Calculations on HfThSi<sub>2</sub>O<sub>8</sub> in I-4m2, #119 with r2SCAN+rVV10 yield a cell volume per atom of 12 Å³ per atom.
Calculations on a neutral N interstitial in Ag5Pb2O6 in P-31m (26-atom cell, from the pure elements) with r2SCAN yield a formation enthalpy of 3.1 eV.
With PET-MAD-S 1.6 (machine-learned potential), we obtain for the (11-20) ZrTiCS surface in R3m, #160 (5.0-Å-thick slab) a surface formation energy of 2.3 J/m².
With PBE, we obtain for ordered Ge<sub>0.25</sub>Sn<sub>0.5</sub>Si<sub>0.25</sub>O<sub>2</sub> in P3, #143 a ΔH<sub>f</sub> of -1.7 eV per atom.
Calculations on Co<sub>2</sub>NiPt<sub>2</sub>CuAl<sub>6</sub> in Pmm2, #25 with PBEsol yield a cell volume per atom of 13 Å³ per atom.
With PBE, we obtain for ordered CdS<sub>0.5</sub>Se<sub>0.5</sub> in R-3m, #166 an electronic DOS in a window of about ±0.4 eV centered on the Fermi energy of 0.109 states/eV per atom.
With PBEsol, we obtain for Mn<sub>2</sub>V<sub>2</sub>O<sub>7</sub> in C2/m, #12 a cell volume per atom of 12 Å³ per atom. Experimentally, Mn2V2O7 (C2/m) has a volume of 12.85 Å³/atom (diffraction).
With HSE06, we obtain for Na<sub>3</sub>Cl<sub>2</sub>I in P-3m1, #164 a calculated band-gap energy of 4.0 eV.
Calculations on a (11-20) thin film of ordered AlP<sub>0.25</sub>As<sub>0.5</sub>Sb<sub>0.25</sub> (~8 Å thick, indexed on the ordered crystal's axes) with r2SCAN+D4 yield an electron affinity χ of 4.2 eV.
Calculations on the point defect Al<sub>Sn</sub> (site 1 of 3) in ordered Sn<sub>0.375</sub>Si<sub>0.625</sub> in R3m, #160 (1 in every 12 substituted) with PBE yield an energy of substitution of 0.2 eV.
With WC, we obtain for TaAl<sub>4</sub> in C2/m, #12 an electronic DOS in a window of about ±0.4 eV centered on the Fermi energy of 0.509 states/eV per atom.
Calculations on the point defect V<sub>W</sub><sup>0</sup> in ordered W<sub>0.25</sub>Mo<sub>0.75</sub>N in P-3m1, #164 (32-atom supercell) with PBEsol yield an electronic DOS in a window of about ±0.4 eV centered on the Fermi energy of 0.387 states/eV per atom.
Calculations on the (11-20) LiSn<sub>2</sub>As<sub>2</sub> surface in R-3m, #166 (6.0-Å-thick slab) with PBEsol yield a surface formation energy of 0.6 J/m².
With PET-MAD-S 1.6 (machine-learned potential), we obtain for K<sub>4</sub>PtPd in R-3m, #166 a ΔH<sub>f</sub> of 0.0 eV per atom.
With r2SCAN+rVV10, we obtain for a nanosheet of WSSe in Cm, #8 (thickness 1 layer) (remark: doubtful) an electron affinity χ of 3.8 eV.
With optB88-vdW, we obtain for Hf3MoN2 in C2 an electronic DOS in a window of about ±0.4 eV centered on the Fermi energy of 0.515 states/eV per atom.
With PBE, we obtain for GaAl<sub>2</sub>N<sub>3</sub> in Pm, #6 a lattice parameter a of 5.446 Å, a b-axis length of 3.149 Å, a unit cell dimension c of 7.708 Å, a crystal density of 4.164 g cm⁻³, a mean nearest-neighbour (NN) spacing of 1.913 Å and an interaxial angle β in the conventional cell of 90.11 degrees.
Calculations on the (110) CuAlTe<sub>2</sub> surface in I-42d, #122 (10.8-Å-thick slab) with RPBE yield an ionization energy of 5.0 eV.
Calculations on the (10-10) Ta<sub>2</sub>NbC<sub>3</sub> surface in P-3m1, #164 (11.0-Å-thick slab) with PBE yield a vacuum work function of 4.2 eV.
With HSEsol, we obtain for the (110) HgTe surface in F-43m, #216 (13.8-Å-thick slab) an ionization energy of 5.3 eV. Experimentally, HgTe (F-43m) has an ionisation energy of 5.5 eV (photoelectric threshold).
Calculations on the (100) surface of LiBeAs in P4/nmm (7.5 Å film) with PBEsol yield a calculated band-gap energy of 1.2 eV.
Calculations on a neutral Pb vacancy (next to 1 S and 5 Te) in Pb3STe2 in I4/mmm (30-atom cell, from the pure elements) with PBEsol yield a formation enthalpy of 1.8 eV.
With PBE, we obtain for the (100) surface of PtHgPb4 in I422 (11.3 Å film) a mean nearest-neighbour (NN) spacing of 2.946 Å, a z<sub>max</sub> − z<sub>min</sub> of the slab's atomic positions of 9.442 Å and a minimum interatomic distance of 2.846 Å.
With PBE, we obtain for the (100) CoNi<sub>2</sub>Si<sub>6</sub> surface in I4/mmm, #139 (7.6-Å-thick slab) a vacuum work function of 4.9 eV.
Calculations on the point defect Te<sub>Mo</sub><sup>0</sup> (next to 2 Mo, 1 Se and 5 Te) in a sheet of ordered MoS<sub>0.25</sub>Se<sub>0.25</sub>Te<sub>1.5</sub> (24-atom supercell, referenced to the pure elements) with PBEsol yield a formation enthalpy of 2.8 eV.
With PBEsol+SOC, we obtain for ordered Mg<sub>0.5</sub>Zn<sub>0.5</sub>SiAs<sub>2</sub> in I-4, #82 an orientationally averaged effective hole mass (harmonic average) of 0.169 m₀.
With PBE, we obtain for the (010) TiWAl<sub>6</sub> surface in C2/m, #12 (5.7-Å-thick slab) a surface formation energy of 1.8 J/m².
Calculations on the point defect V<sub>N</sub><sup>0</sup> (next to 3 Al and 1 Ga) in Ga<sub>2</sub>AlN<sub>3</sub> in P6<sub>3</sub>mc, #186 (48-atom supercell) with PBE (remark: doubtful) yield a net μ<sub>spin</sub> per cell of 0.438 Bohr magnetons and a max. atomic spin moment m<sub>s</sub> of 0.013 Bohr magnetons.
With HSE06, we obtain for the (010) TaNbO<sub>5</sub> surface in Cm, #8 (9.6-Å-thick slab) a calculated band-gap energy of 3.5 eV.
With PBE, we obtain for the (001) TiMo<sub>2</sub>Si<sub>6</sub> surface in C222, #21 (13.0-Å-thick slab) a vacuum work function of 4.3 eV.
Calculations on PdNiGeSi in Pmn21 with PBE yield a lowest zone-centre optic mode frequency (negative when imaginary) of 93.70 1/cm.
With r2SCAN, we obtain for the (100) InAgTe<sub>2</sub> surface in P-42<sub>1</sub>m, #113 (3.7-Å-thick slab) (remark: doubtful: it includes the strain energy of another functional's geometry) a surface formation energy of 0.3 J/m².